DFT results

compound, space group, case, method, remark, result, measured
sodium thallium iron oxide (Na4Tl2Fe3O6), "C2/c, no. 15", -, PBE+U, -, largest spin moment on one atom 3.690 μB, -
H4CuO2Cl2, C2/m, -, r2SCAN meta-GGA, not the ground state, largest spin moment on one atom 0.670 μB, -
lithium nickel chloride (Li2NiCl4), "Cmmm, no. 65", -, r2SCAN+rVV10, -, largest spin moment on one atom 1.591 μB, -
barium iron selenide (BaFe2Se4), "P6_322, no. 182", -, LAK, -, largest spin moment on one atom 3.426 μB, "BaFe2Se4 (I4/m): ordered moment = 2.09 μB (for Fe, 2 K, neutron powder diffraction)"
cobalt nickel oxide (CoNiO2), "P2/m, no. 10", "biaxial ε_∥ = +1.2%, (001) plane", DFT-LDA, -, "largest spin moment on one atom 2.240 μB; energy relative to the unstrained cell 3.187 meV/atom; mean in-plane stress, positive in tension 4.678 GPa", -
strontium nickel oxide (SrNi2O4), "Pnma, no. 62", -, r2SCAN meta-GGA, -, largest spin moment on one atom 1.110 μB, -
magnesium lanthanum chromium oxide (MgLa2CrO6), "R-3, no. 148", -, DFT (PBE), doubtful, largest spin moment on one atom 1.643 μB, -
Sr3Ti4Cr2O15, C2, -, PBE+U, -, largest spin moment on one atom 2.170 μB, -
lithium molybdenum iron oxide (Li2MoFe3O8), "Cmc2_1, no. 36", -, r2SCAN meta-GGA, -, largest spin moment on one atom 4.040 μB, -
barium lutetium vanadium oxide (Ba3LuV4O12), "R-3m, no. 166", -, PBE+U, -, largest spin moment on one atom 1.790 μB, -
Ba3LaNiO6, R-3c, -, PBE+U, -, largest spin moment on one atom 1.600 μB, -
Y2MnSbO7, "Imma, no. 74", -, r2SCAN meta-GGA, -, largest spin moment on one atom 3.790 μB, -
Ba2Fe2OS2F2, "I4/mmm, no. 139", "ε_[001] = -3.6%, uniaxial", DFT (PBEsol), -, "largest spin moment on one atom 3.295 μB; energy relative to the unstrained cell 6.162 meV/atom; uniaxial stress, positive in tension -3.025 GPa", -
cesium cadmium nickel fluoride (Cs4CdNi3F12), "R-3m, no. 166", -, PBE+U, -, largest spin moment on one atom 1.830 μB, -
copper vanadium oxide (CuV2O5), "Cmcm, no. 63", -, PBE+U, -, largest spin moment on one atom 0.850 μB, -
rubidium copper vanadium oxide (Rb2CuV2O7), "Cc, no. 9", -, PBE+U, -, largest spin moment on one atom 0.550 μB, -
iron nickel phosphide (FeNiP), "Pm, no. 6", "biaxial ε_∥ = +1%, (010) plane", DFT (PBE), -, "largest spin moment on one atom 2.031 μB; energy relative to the unstrained cell 2.044 meV/atom; mean in-plane stress, positive in tension 2.937 GPa", -
Ni20B6Sn3, "Fm-3m, no. 225", "ε_[111] = -1.5%, uniaxial", DFT (PBEsol), -, "largest spin moment on one atom 0.046 μB; energy relative to the unstrained cell 1.814 meV/atom; uniaxial stress, positive in tension -3.780 GPa", -
lithium niobate-type TiFeO3, -, "ε_[0001] = +1.6%, uniaxial", DFT (PBE), -, "largest spin moment on one atom 3.288 μB; energy relative to the unstrained cell 1.409 meV/atom; uniaxial stress, positive in tension 2.563 GPa", "unstrained TiFeO3 (ilmenite, R-3): ordered moment = 4 μB (for Fe)"
Sr3NiO4F, "I4/mcm, no. 140", -, PBE+U, -, largest spin moment on one atom 2.030 μB, -
BaFe2P2O8, "P-1, no. 2", "ε_[010] = +0.8%, uniaxial", r2SCAN meta-GGA, -, largest spin moment on one atom 3.656 μB, "unstrained BaFe2P2O8 (R-3): ordered moment = 5 μB (for Fe, powder neutron diffraction)"
VSeTe, -, "sheet, +1% uniaxial strain along a shortest lattice vector", DFT (PBEsol), -, largest spin moment on one atom 1.009 μB, -
Eu2MgSi2O7, P-421m, -, PBE+U, -, largest spin moment on one atom 6.740 μB, -
Na2Co2Si2O7, "Ama2, no. 40", -, r2SCAN meta-GGA, -, largest spin moment on one atom 2.640 μB, -
FeVO4-II, -, "[001], [010] shear strain component = +0.75%", DFT (PBE), not the ground state, largest spin moment on one atom 3.964 μB; energy relative to the unstrained cell 0.115 meV/atom; shear stress 0.435 GPa, "unstrained FeVO4 (P-1): ordered moment = 4.51 μB (for Fe, the largest of three sites, along the ellipse's major axis, at 2 K, by neutron diffraction)"
titanium molybdenum rhenium sulfide (TiMo2ReS8), "P3m1, no. 156", "under biaxial strain of +3% in the (0001) plane, other dimensions fixed", WC, -, largest spin moment on one atom 0.000 μB, -
strontium zirconium vanadium oxide (Sr2ZrVO6), "P4/mmm, no. 123", "biaxial ε_∥ = +1.5%, (001) plane", HSE06 hybrid DFT, -, largest spin moment on one atom 0.881 μB, -
Cd2CoGe2O7, "P-42_1m, no. 113", -, PBE+U, -, largest spin moment on one atom 2.690 μB, -
gadolinium cadmium cobalt sulfide (Gd4CdCoS8), "F-43m, no. 216", -, PBE+U, -, largest spin moment on one atom 6.870 μB, -
TiVS4, P-3m1, on the lattice of TiSnS4, PBE+D3(BJ), -, largest spin moment on one atom 1.170 μB, -
vanadium iron carbide (V2Fe3C2), "C2/c, no. 15", -, DFT (PBE), -, largest spin moment on one atom 1.310 μB, -
Mg3NiSi2O8, "Pmc2_1, no. 26", -, r2SCAN meta-GGA, -, largest spin moment on one atom 1.720 μB, -